{"formula": "trigonal Ga3AuSc2 (11-20) surface", "sg": "#156", "case": "8.6 Å slab", "xc": "AM05", "remark": "doubtful: it includes the strain energy of another functional's geometry", "surface energy [J/m²]": 1.54}
{"formula": "monoclinic TiZrO4 (001) surface", "sg": "#4", "case": "10.2 Å slab", "xc": "HSE06", "calculated smallest direct gap [eV]": 3.600, "observed": "bulk TiZrO4 (alloy, Pbcn): band gap 3.65 eV (diffuse reflectance at room temperature)"}
{"formula": "rhombohedral PtTe", "sg": "#166", "case": "magnesium dopant on a platinum site (Mg_Pt), 3.85% Mg-doped", "xc": "optB88-vdW", "remark": "doubtful: the k-mesh, or the interpolation on it, may be too coarse", "density of states within about 0.4 eV of the Fermi level [states/eV per atom]": 0.468}
{"formula": "tetragonal Zr3Hf2N5 (001) surface", "sg": "#139", "case": "11.3 Å slab", "xc": "r²SCAN+SOC", "density of states within about 0.2 eV of the Fermi level [states/eV per atom]": 0.325}
{"formula": "orthorhombic Cu3Y3Cd2Mg", "sg": "#38", "xc": "r²SCAN", "mean distance from Cd to its 12 nearest neighbours [Å]": 3.086}
{"formula": "MgPdGa", "sg": "I4mm", "case": "(100) surface, 4.9 Å film", "xc": "WC", "remark": "doubtful", "density of states within about 0.2 eV of the Fermi level [states/eV per atom]": 0.460}
{"formula": "MgHg3Te4", "sg": "R3m", "case": "(11-20) surface, 11.5 Å film", "xc": "r²SCAN", "electron affinity [eV]": 4.28}
{"formula": "PdCuAl2", "sg": "P4/mmm", "case": "neutral Cu-on-Pd antisite, 32-atom cell", "xc": "AM05", "density of states within about 0.4 eV of the Fermi level [states/eV per atom]": 0.208}
{"formula": "rhombohedral RhCaSb2", "sg": "#160", "xc": "PET-OMat-S (machine-learned potential)", "formation energy [eV per atom]": -0.62}
{"formula": "rhombohedral Fe3MnSi4", "sg": "#146", "case": "germanium dopant on a silicon site (Ge_Si) (next to 6 Fe, 1 Mn and 6 Si), 1-in-16 replacement", "xc": "r²SCAN", "remark": "doubtful", "substitution energy [eV]": 0.89}
{"formula": "perovskite InBiO3 (010) surface", "sg": "#33", "case": "5.6 Å slab", "xc": "HSEsol", "electron affinity [eV]": 2.21}
{"formula": "L21 GaNi2V", "case": "molybdenum dopant on a vanadium site (Mo_V), 1-in-8 replacement", "xc": "HSE06", "density of states within about 0.4 eV of the Fermi level [states/eV per atom]": 0.444}
{"formula": "La3TiAlS7", "sg": "P63", "xc": "HSE06", "largest spin moment on one atom [μB]": 1.414}
{"formula": "rhombohedral Pb3SrNaB3N6", "sg": "#166", "xc": "r²SCAN", "remark": "doubtful: the cell and its end members may not have kept one structure", "energy of mixing from NaSr4B3N6 and NaPb4B3N6 in the Im-3m structure [meV/atom]": -6.560}
{"formula": "tetragonal Cu4NiPt4 (001) surface", "sg": "#139", "case": "7.3 Å slab", "xc": "r²SCAN", "surface energy [J/m²]": 1.99}
{"formula": "tetragonal SnMnTl2Te4 (100) surface", "sg": "#121", "case": "4.2 Å slab", "xc": "HSE06", "remark": "not the ground state", "ionization potential [eV]": 5.43}
{"formula": "cubic Zn2AuZr (110) surface", "sg": "#216", "case": "4.5 Å slab", "xc": "PBEsol", "surface energy [J/m²]": 1.33}
{"formula": "D024 ZrPt3", "sg": "P63/mmc", "case": "Y substituting for Zr (site 2 of 2), 1 in 8", "xc": "WC", "remark": "doubtful: it includes the strain energy of another functional's geometry", "substitution energy [eV]": 0.03}
{"formula": "RuNi3Cu2", "sg": "P3m1", "case": "(11-20) surface, 7.6 Å film", "xc": "HSE06", "net magnetic moment [μB per atom]": 0.55}
{"formula": "hexagonal GaCu2Y3Mg3 (10-10) surface", "sg": "#189", "case": "12.9 Å slab", "xc": "PBEsol", "work function [eV]": 3.22}
{"formula": "Cs2AgBiCl6", "sg": "I4/m", "case": "(100) surface, 3.8 Å film", "xc": "PBEsol", "surface energy [J/m²]": 0.27}
{"formula": "tetragonal NbTaSe8", "sg": "#89", "case": "sulfur dopant on a selenium site (S_Se), 12.5% S-doped", "xc": "r²SCAN", "density of states within about 0.4 eV of the Fermi level [states/eV per atom]": 0.250}
{"formula": "In5Ge", "case": "(010) film, about 8 Å thick, with Ga for the outermost In", "xc": "LDA", "remark": "doubtful", "density of states within about 0.2 eV of the Fermi level [states/eV per atom]": 0.423}
{"formula": "BaNiGa2", "sg": "Cmcm", "case": "Ag substituting for Ni, 1 in 8", "xc": "HSE06", "substitution energy [eV]": 0.59}